- NbWV$_2$S$_8$ (space group P$\bar{6}$m2), antiferromagnetic order between adjacent (0001) planes: rSCAN DOS near E$_F$ (about ±0.4 eV) 0.271 states/eV per atom, maximum site-projected spin moment 0.994 μB
- Ag$_3$Cu$_3$Sn$_2$ (space group Pm): PET-OMat-S (machine-learned potential) ΔH$_f$ 0.0 eV atom⁻¹
- Ti$_4$GeSi (space group P$\bar{6}$m2): DFT-PBE calculated density 5.230 g/cm³, mean distance to the closest neighbouring atom 2.603 angstrom, unit-cell edge length a 4.473 angstrom, lattice constant c 5.354 angstrom, mean distance between the Ti site and its first-shell neighbors 2.824 angstrom
- WMoS$_4$ (space group P$\bar{6}$m2), (0001) in-plane biaxial strain of +1%: DFT (LDA) softest optical mode frequency at q = 0 (negative if unstable) 34.04 cm⁻¹
- Sr2HfTiO6 (space group P4/mbm): HSEsol (remark: doubtful: it includes the strain energy of another functional's geometry) energy relative to the I4/m ordering 1.427 meV/atom
- Bi3SbS3Te3, sheet, +1% biaxial strain in its plane: DFT-PBE (remark: doubtful) ionisation energy 5.7 eV
- hafnium monosulfide (HfS) (space group Fm$\bar{3}$m): DFT-PBE B$_0$ 149 GPa
- chromium(III) sulfide (Cr$_2$S$_3$) (space group R$\bar{3}$): B3LYP calculated band gap E$_g$ 1.7 eV [expt.: band gap = 0.98 eV (powder, UV-Vis absorption)]
- MgZnSSe (space group P3m1): DFT-PBEsol VRH shear modulus G 22.15 GPa, isotropic Young's modulus in the Voigt–Reuss–Hill (VRH) scheme 59.33 GPa, elastic constant C$_{11}$ 95.15 GPa, elastic constant C$_{12}$ 49.90 GPa, elastic constant C$_{13}$ 39.83 GPa
- tungsten diselenide (WSe$_2$), atomically thin sheet, in the unit cell of WS$_2$: DFT-r2SCAN electron affinity χ 3.5 eV
- Mn$_2$AsCl (space group P4mm), (001) in-plane biaxial strain of -1.2%: rev-vdW-DF2 maximum site-projected spin moment 3.391 μB, strain energy 0.963 meV/atom, avg. in-plane stress (+ = tension) -0.542 GPa
- TiRuNiGa (space group P4mm): DFT-PBE DOS near E$_F$ (about ±0.2 eV) 0.388 states/eV per atom